GGA-PBEsol gives intermetallic Hf6Sc2In in Immm an atomic volume of 21.6 Å³ per atom.
r²SCAN predicts that anatase-type TaNO (biaxially strained by +0.75% in the (001) plane) has an E(ε) − E(0) of 1.773 meV/atom and an average in-plane normal stress (+ tensile, − compressive) of 2.896 GPa.
r²SCAN predicts that wurtzite BeTe (biaxially strained by +1.2% in the (0001) plane) has a strain along the (0001) plane normal of -0.360 %.
HSE predicts that ordered CdI1.5Cl1.5 in C2 has a calculated bandgap energy of 3.42 eV.
PBEsol+DMFT gives intermetallic Nb2MoRu in Fm-3m a largest local d moment surviving at long times in the paramagnet of 0.052 μB, a largest instantaneous d-electron local moment of 1.716 μB and a quasiparticle mass enhancement factor m*/m_b of 1.102.
SCAN+rVV10 gives intermetallic LaInAlSn in Pmmm (remark: doubtful) a density of states within about 0.2 eV of the Fermi energy of 0.579 states/eV per atom and an average Fermi velocity of 5.855 10⁵ m/s.
PET-OMAD-S (machine-learned potential) gives La2BiAs (lanthanum bismuth arsenide) in R-3m a B_0 of 52 GPa.
DFT-LDA predicts that BeZnS2 in P3m1 has a calculated direct band gap of 2.987 eV.
r²SCAN predicts that intermetallic TaVIn in Imma has a density of states within about 0.2 eV of the Fermi energy of 0.772 states/eV per atom.
r²SCAN gives CsRbO2Cl in Cm (remark: without LO-TO splitting) a highest-frequency Γ mode without LO–TO splitting of 1199 1/cm.
r²SCAN+D3(BJ) gives ordered Hf0.5Ti0.5Te2 in P2/m (3 GPa) a lattice parameter a of 6.377 angstrom, a cell parameter along the b axis of 3.796 angstrom, a c-axis lattice parameter of 6.599 angstrom, a density of 7.658 g/cm3, a ⟨d_NN⟩ of 2.772 angstrom and a minimum first-shell distance around Ti of 2.755 angstrom. As measured, Hf0.5Ti0.5Te2 (P2/m) has c = 6.578 Å (X-ray diffraction, on the paper's own axes).
HSE gives BaAg2SiSe3S in Cm a calculated bandgap energy of 1.45 eV.